Calculations on Hf6NiSb2 in P-62m with DFT (LDA) yield an atomic volume of 19.5 Å3/atom.

With DFT-r2SCAN, we obtain for TlTaS3 in Pnma an average electron effective mass of 0.89 m0.

With DFT-r2SCAN, we obtain for Nb5GaB2 in I4/mcm a density of 7.95 g/cc, a cohesive energy of 6.49 eV atom⁻¹ and a D(E_F) of 0.481 per eV per atom.

With DFT-PBEsol, we obtain for ThH2Br2 in P-3m1 a (∂E_g/∂T)_V at T ≈ 300 K (fixed cell) of -0.917 meV/K, a PBEsol high-frequency dielectric constant of 5.4, an ε_static at the PBEsol level of 10.1 and a mean polar-mode phonon energy ħω from DFT-PBEsol of 38 meV.

When Dy3InN (Pm-3m) is measured, the volume is 21.92 Å³/atom (diffraction). With DFT-r2SCAN, we obtain for antiperovskite Dy3InN an atomic volume of 22.0 Å3/atom.

With HSE06+D3, we obtain for Zr3Po3Cl14 in P1 an E_f of -1.57 eV atom⁻¹.

Calculations on Sr4Al6WO16 in I-4 with DFT-HSE06 yield a computed lowest direct bandgap of 5.22 eV.

Calculations on LuPtSn in Pnma with DFT-r2SCAN yield a density of 12.85 g/cc, an energy above the convex hull of competing phases of 39 meV per atom, a cohesive energy of 5.48 eV atom⁻¹ and a D(E_F) of 0.40 per eV per atom.

With DFT-r2SCAN, we obtain for K2Si4O9 in P2_12_12_1 a total magnetic moment per atom of 0.00 μB/atom.

Calculations on Mg2CdAs2 in P3m1 with a calculation of effective masses (r2SCAN on HSE06's structure, without spin-orbit coupling) yield an abs(E_v↑ − E_v↓) of 0.00 eV and an average effective mass of the heavier carrier (r2SCAN) of 0.39 m0.

Calculations on OsP2O in P2_1/m with DFT-r2SCAN yield a computed bandgap of 0.00 eV.

With phonons alone in r2SCAN, at 300 K, we obtain for Zr6MoSb2 in P-62m an electron λ_mfp(300 K) of 2.1 nm.

Calculations on Zn2P2Se6 in C2/m with HSE06+D3 yield a total magnetic moment per atom of 0.00 μB/atom.

Calculations on ordered CrSI0.5Cl0.5 in Pmm2 with r2SCAN+rVV10 (remark: the magnetic order is undecided) yield a total magnetic moment per atom of 1.00 μB/atom.

Calculations on TlTcO4 in P2_13 with r2SCAN+rVV10 yield a density of 5.79 g/cc, an energy above the convex hull of competing phases of 18 meV per atom and a cohesive energy of 4.85 eV atom⁻¹.

Calculations on Sr2PbO4-type Cd2SnO4 with DFT-HSE06 yield a computed lowest direct bandgap of 2.14 eV.

Calculations on Ca2ScAsS2 in I4/mmm with DFT-HSE06 yield a computed lowest direct bandgap of 0.57 eV, a density of 3.31 g/cc and an energy above the convex hull of competing phases of 73 meV per atom.

Calculations on Li2Hg2S3 in I-4m2 with DFT-HSE06 yield a computed bandgap of 1.52 eV.

With DFT-r2SCAN, we obtain for ordered K0.25Na0.75Cl in Pm-3m an ε(0) of 7.5.

With a learned potential, Reuss's bound at 300 K, on a structure that the potential relaxed and DFT didn't, we obtain for K6NaAuSe3 in P6_3mc a MLIP-predicted bulk modulus (Reuss average) at 300 K of 13.5 GPa.

With DFT-r2SCAN, we obtain for BeBP2 in P-4m2 a density of 2.59 g/cc, an energy above the convex hull of competing phases of 160 meV per atom, a cohesive energy of 4.45 eV atom⁻¹ and a D(E_F) of 0.16 per eV per atom.

Calculations on CsScW2O8 in P-3m1 with DFT-r2SCAN yield a total magnetic moment per atom of 0.00 μB/atom.

With DFT-r2SCAN, we obtain for Pd2CuZn in P4/mmm an intrinsic resistivity at 300 K of 3.0 uOhm cm.

Experiment gives Cs2LiVO4 (Cmc21) a volume of 19.02 Å³/atom (diffraction). Calculations on Cs2LiVO4 in Cmc2_1 with DFT-r2SCAN yield an atomic volume of 18.9 Å3/atom.

Calculations on K2CuSbCl6 in Fm-3m with DFT-HSE06 yield a computed bandgap of 1.61 eV.

With r2SCAN+rVV10, we obtain for CsAgI2 in Cmcm an atomic volume of 39.8 Å3/atom.

Calculations on BaPb3Se4 in I4/mmm with r2SCAN+rVV10 yield a DOS effective mass of electrons m_de of 0.36 m0, a minimum directional electron effective mass of 0.14 m0, a heaviest principal electron mass of 0.70 m0, a vertical energy gap from the conduction band edge to the next band up of 0.19 eV, a density of states effective mass of holes m_dh of 0.31 m0 and a minimum eigenvalue of the hole effective-mass tensor of 0.20 m0.

Calculations on Ta2Se in P4/nmm with r2SCAN+rVV10, from the Fermi surface yield an average plasma frequency of 2.80 eV.

Calculations on anatase-type ZrO2 in I4_1/amd (temperature: 600) with Boltzmann equation in PET-MAD, on a structure that the potential relaxed and DFT didn't yield a coherence (tunnelling) conductivity normalised to total κ_L at 600 K (BTE, MLIP force constants) of 14 %, a 4-phonon scattering normalised by total scattering for heat-transporting modes at 600 K (phonon Boltzmann equation, MLFF) of 22 % and a κ-weighted median phonon MFP (MLIP, BTE, 600 K) of 3.9 nm.

Calculations on CuAuAl4 in I4_1/amd with DFT-r2SCAN yield an atomic volume of 16.9 Å3/atom.

Calculations on Li3AlGeO5 in C2/c with DFT-r2SCAN yield a total magnetic moment per atom of 0.00 μB/atom.

With DFT-r2SCAN, we obtain for LaRu2Ge2 in I4/mmm a minimum eigenvalue of the electron-phonon resistivity tensor ρ_e-ph at 300 K of 11.22 uOhm cm.